DFT results

According to PBEsol, a neutral Zn-on-Te antisite (next to 6 Mn) in trigonal Mn2ZnTe3 (P-3m1) (periodic cell with 24 atoms) has a density of states within about 0.4 eV of the Fermi energy of 0.552 states/eV per atom, a spin polarisation in the vicinity of the Fermi level of -10.08 %, a net spin magnetisation per cell of 31.18 μB and a largest single-site spin moment (m_max) of 3.781 μB. At the PBEsol+D3 level, CdCl2 (R-3m) shows a calculated electronic band gap of 3.50 eV. When CdCl2 (R-3m) is measured, the band gap is 6.4 eV (single crystal, near-normal-incidence reflectance). At the HSE06+D3(BJ) level, trigonal ordered In0.25Ga0.75S (P3m1) shows a calculated widest band gap in the vicinity of the Fermi level of 2.168 eV and a calculated HOMO-LUMO energy gap ΔE_HL of 2.168 eV. At the PBE level, the (010) surface of TaNbC2 (R-3m) (9.4 Å film) shows a density of states within about 0.2 eV of the Fermi energy of 0.373 states/eV per atom. According to r2SCAN, a P-for-Se substitution in tetragonal ordered MgSe0.25Te0.75 (P-4m2) (1/4 substitution) has a substitution energy of 2.83 eV. At the LDA level, the (110) surface of Heusler LiPd2Ga (Fm-3m) (6.3 Å film) (remark: doubtful: it includes the strain energy of another functional's geometry) shows a γ_surf of 1.45 J m-2. At the MS2 level, Hf3Fe3Pb2Ge (P-6) (remark: doubtful) shows a density of states within about 0.4 eV of the Fermi energy of 0.540 states/eV per atom and a spin polarisation in the vicinity of the Fermi level of -38.11 %. According to PBE, the (001) surface of gamma-LiFeO2 (I41/amd) (8.4 Å film) (remark: not the ground state) has a density of states within about 0.2 eV of the Fermi energy of 0.463 states/eV per atom, a spin polarisation in the vicinity of the Fermi level of -37.23 % and a largest single-site spin moment (m_max) of 3.556 μB. At the PET-OMat-S (machine-learned potential) level, the orthorhombic ordered Ga0.2Al0.8As (100) surface (Imm2) (6.1 Å thin film) shows a γ_surf of 0.71 J m-2. According to r2SCAN+D3(BJ), a freestanding sheet of 3R-gallium(II) selenide (N = 3 layers) has an average nearest-neighbor distance ⟨d_NN⟩ of 2.444 Å, a vertical height h between the lowest and highest atoms of 20.85 Å and an average layer spacing d_avg of 8.050 Å. At the LDA level, the trigonal InAlAsP (11-20) surface (P3m1) (8.2 Å thin film) shows an electron affinity (EA) of 4.06 eV. At the LDA level, a neutral N vacancy in tetragonal AlBN2 (P-4m2) (referenced to the elemental phases, 64 atoms per supercell, biaxial ε_∥ = -1.2% in (001)) shows a defect formation enthalpy ΔH_f of 4.72 eV.